| Compound | Symmetry | Case | Functional | Result | experiment |
|---|---|---|---|---|---|
| Ba2PrV3O11 | #14 | - | Meep, on r2SCAN+U with the gap of HSE06 | wire grid polarizer contrast ratio at 365 nm 0.0 dB; transmittance of the wire-grid polariser at a wavelength of 365 nm 96 % | - |
| cubic perovskite KOsO3 | - | - | r²SCAN | maximum magnetic moment on an individual atom 0.98 μ_B; magnetization 0.00 T | - |
| LaMg3Ga2 | #65 | - | r²SCAN | ΔEf -0.3 eV/atom | - |
| Sr2CeO4 | #55 | - | r2SCAN+rVV10 | crystallographic density Dx 5.57 g/cm3; formation energy with respect to competing phases -32 meV/atom; cohesive energy (E_coh) 6.19 eV/atom | - |
| La4CoNi | #11 | - | r²SCAN | bulk elastic modulus 40 GPa | - |
| GdVO4 | #141 | - | r²SCAN | Debye sound velocity 3.23 km s⁻¹; max. P-wave velocity VP over all directions 7.56 km s⁻¹; slowest speed of sound in any crystal direction 1.62 km s⁻¹; polycrystalline specific acoustic impedance ρv_L 33.0 MRayl; κ_min (Cahill, 300 K) 1.00 W/m·K | - |
| AgCuZnGeTe4 | #82 | carriers: electrons | HSE06 with spin-orbit coupling where it matters, over all directions | me* 0.28 m₀ | - |
| KAlTi3O8 | Cm | - | r²SCAN | ΔEf -3.2 eV/atom | - |
| wolframite InTaO4 | P2/c | - | HSE06, on the structure from r2SCAN, of the electrons alone, at long wavelengths | HSE06-calculated refractive-index anisotropy Δn 0.074; n (HSE06) 2.062 | - |
| ScZr3 | #221 | - | Meep, on r2SCAN+rVV10 | wire grid polarizer contrast ratio at 248 nm 22.3 dB; transmittance of the wire-grid polariser at a wavelength of 248 nm 51 % | - |
| Cu3NbTe2Se2 | #35 | - | r2SCAN+rVV10 | ΔEf -0.5 eV/atom | - |
| AgBiW2O8 | #12 | - | DD-r2SCANH with spin-orbit coupling | calculated E_gap 4.0 eV | - |
| NiTeO4 | #14 | temperature: 300, mass of: Te, mass: 51.0 | Boltzmann equation in r2SCAN, with Te's mass set to 51 | mean phonon Γ/ω at room temperature (r2SCAN BTE, atomic mass of one species altered) 0.92 %; relative coherence contribution to the lattice thermal conductivity at room temperature (BTE, r2SCAN, one element's mass changed) 1.71 %; 4-phonon to total scattering rate ratio τ_4ph⁻¹/τ_tot⁻¹ for heat-carrying modes with one element's mass rescaled (phonon BTE, r2SCAN, 300 K) 4.7 %; Λ50 at room temperature (phonon BTE, r2SCAN, mass of one element changed) 43.3 nm | - |
| SrFeSbO5 | #15 | - | r²SCAN | magnetization M 0.0 Bohr magnetons per atom | - |
| PrGeO | #166 | - | r2SCAN+rVV10 | V/N 20 Å^3/atom | - |
| CdZn3Se4 | #215 | - | HSE | calculated smallest direct gap 2.10 eV | CdZn3Se4 (alloy, F-43m): band gap = 2.46 eV (film, 15 K, photoluminescence) |